Computed values

[HSE06] monoclinic SnHgLi2SeTe3 in Cm, #8, uniaxial [010] strain of +0.8%: calculated band-gap energy = 1.2 eV
[r2SCAN+D3(BJ)] trigonal Ga4Te3Se in P3m1, #156, 6 GPa: dilatation ΔV/V = -13.14 %
[PBEsol+SOC] La2TiTe in R-3m (remark: not the ground state): N(E) within ~0.2 eV of EF = 1.570 states/eV per atom, largest atomic spin magnetic moment = 1.250 μ_B, maximum absolute m_orb over all atomic sites = 0.033 μ_B
[SevenNet-l3i5 (machine-learned potential)] cubic AuNiNb6 in Pm-3, #200: lowest zone-center optical phonon frequency (negative if imaginary) = 78.31 cm⁻¹
[PET-OMAD-S (machine-learned potential)] tetragonal Ga2S2Te in I41md, #109, uniaxial [100] strain of -1.5%: strain energy = 1.161 meV/atom, uniaxial tensile stress (negative in compression) = -1.016 GPa
[r2SCAN] NiAs-type PtSn in P63/mmc, +0.75% biaxial strain in the (0001) plane: N(E) within ~0.2 eV of EF = 0.351 states/eV per atom, Fermi-surface average of vF = 10.31 10⁵ m/s, strain energy = 1.993 meV/atom, mean in-plane normal stress in the tension-positive convention = 1.952 GPa
[PBEsol] In5As4Sb in I-4m2: Voigt–Reuss–Hill shear modulus = 24.57 GPa, modulus of elasticity (Hill average) = 63.76 GPa, elastic constant C11 = 90.70 GPa, elastic constant C12 = 25.77 GPa, elastic constant C13 = 41.69 GPa, elastic constant C33 = 73.15 GPa
[PBEsol on HSE06 bands + spin-orbit coupling] aluminum nitride, uniaxial [0001] strain of +1%: μn (directional avg., T = 300 K) = 937.7 cm²/Vs, electron mobility along the stress direction at 300 K = 715.0 cm²/Vs, mean transverse electron mobility (⊥ to the loading axis, 300 K) = 1049 cm²/Vs, orientation-averaged mobility of holes at 300 K = 61.13 cm²/Vs, μh along the stress axis at 300 K = 139.1 cm²/Vs, average hole mobility perpendicular to the stress at 300 K = 22.17 cm²/Vs [experiment: unstrained AlN (P63mc): electron mobility = 426 cm²/(V s); unstrained AlN (wurtzite, P63mc): hole mobility = 14 cm²/(V s) (highest value)]
[r2SCAN] tetragonal GaPd2AlSr in I-4m2, #119: N(E) within ~0.2 eV of EF = 0.470 states/eV per atom, intraband plasma frequency ωp (isotropic average) = 6.006 eV, Drude ħω_p (ab-plane component) = 6.818 eV, ρ × λ (directional average) = 11.02 10⁻¹⁶ Ω m², resistivity–mean free path product in the basal plane = 8.568 10⁻¹⁶ Ω m²
[HSE06] tetragonal GaAlIn2Se4 in I-42m, #121, using the In2AlGaTe4 cell parameters: lowest zone-center optical phonon frequency (negative if imaginary) = -48.14 cm⁻¹
[mBEEF] monoclinic AcK2SbSe4 in P2/m, #10: formation energy from the elements = -1.4 eV atom⁻¹
[r2SCAN+rVV10] monoclinic Mo2S3Se in Pm, #6: crystallographic density Dx = 5.316 g/cm3, ⟨dNN⟩ = 2.427 Å, length of lattice vector a = 5.807 Å, lattice constant b = 3.210 Å, unit-cell parameter c = 6.150 Å, β (conventional cell) = 90.53 °
[HISS] HgZn3Se3Te in Pmm2: calculated band-gap energy = 1.7 eV
[HISS+SOC] MoNi2 in Cmcm: N(E) within ~0.2 eV of EF = 0.511 states/eV per atom
[HSE06] CuGa3As2Se2 in P-4m2: volume = 23 Å3/atom
[HSE06] rhombohedral Al2Ga5InSb8 in R3m, #160: calculated lowest direct bandgap = 0.546 eV
[LDA] rhombohedral AuMgSr2 in R3m, #160: formation energy from the elements = -0.4 eV atom⁻¹
[PBEsol] orthorhombic GaAgC4P2N2 in Cmm2, #35: volume = 27 Å3/atom
[HISS] orthorhombic barium metaniobate in Pbam, #55: volume = 14 Å3/atom [experiment: BaNb2O6 (P21/c): volume = 13.86 Å³/atom (diffraction)]
[OFR2] Ti4GaC2P in P-6m2: formation energy from the elements = -1.0 eV atom⁻¹
[r2SCAN+D3(BJ)-ATM] trigonal Cd5MgS2Te4 in P3m1, #156: formation energy from the elements = -0.7 eV atom⁻¹
[PBEsol] tetragonal InYO2S in P4mm, #99: static k value = 13
[r2SCAN] Nb2PdSi2 in Immm, +1.5% uniaxial strain along [100], other dimensions held: lowest zone-center optical phonon frequency (negative if imaginary) = 108.5 cm⁻¹
[HISS] tetragonal NiIrSi4 in P4/mmm, #123: lowest zone-center optical phonon frequency (negative if imaginary) = 129.9 cm⁻¹
[HSE06] tetragonal RhIr3Mo4 in I4/mmm, #139: calculated band-gap energy = 0.0 eV
[PBEsol] AgAlO2 in Pna21, +2.4% shear strain between [001] and [010] (remark: without LO-TO splitting): highest-frequency Γ mode without LO–TO splitting = 846 cm⁻¹ [experiment: unstrained AgAlO2 (3-layer polytype, R-3m): highest zone-centre phonon = 711 cm⁻¹ (powder, Raman)]
[LDA (VWN)] tetragonal Ni2ReTi3 in P4/mmm, #123: N(E) within ~0.4 eV of EF = 1.019 states/eV per atom
[PBEsol] orthorhombic Au5Mo in Cmmm, #65 (remark: not the ground state): transverse sound velocity vt of the polycrystalline aggregate = 1.397 km s⁻¹, θD from the mean sound velocity = 183.8 K
[optB88-vdW] monoclinic MgGeSb2O8 in C2/m, #12: volume = 13 Å3/atom
[PBEsol] Na2LaBiS4 in P2/m: static k value = 28
[PET-MAD-S 1.6 (machine-learned potential)] orthorhombic CuIrHf in Cmcm, #63: Voigt–Reuss–Hill shear modulus = 66.07 GPa, modulus of elasticity (Hill average) = 177.0 GPa, ν_VRH = 0.340, aggregate compressional wave velocity VP = 4.263 km s⁻¹, transverse sound velocity vt of the polycrystalline aggregate = 2.099 km s⁻¹, θD from the mean sound velocity = 278.3 K
[PBEsol+D3(BJ)] rhombohedral Ca2NaKBr6 in R3, #146 (remark: doubtful: it includes the strain energy of another functional's geometry): formation energy from the elements = -2.1 eV atom⁻¹